Calculated properties

α-cristobalite GeO2 (P41212, tetragonal) / r²SCAN / maximum zone-center phonon frequency without the nonanalytic correction: 947 cm^-1 / relative contribution of the most intense infrared peak in the range 770–1250 cm⁻¹ to the total intensity of the whole spectrum: 46 % / maximum IR mode intensity (770–1250 cm⁻¹): 812 km/mol per formula unit / summed intensity of all IR-active modes within 770–1250 cm⁻¹ per unit volume: 26.64 km/mol per Å³ / strongest IR peak position (770–1250 cm⁻¹): 846 cm^-1; vs measured: GeO2 (rutile-type, P42/mnm): highest zone-centre phonon 873 cm⁻¹ (300 K, micro-Raman spectroscopy)
Pt8Si2B (100) (C2/m, monoclinic) / r²SCAN / surface energy σ: 1.65 J/m²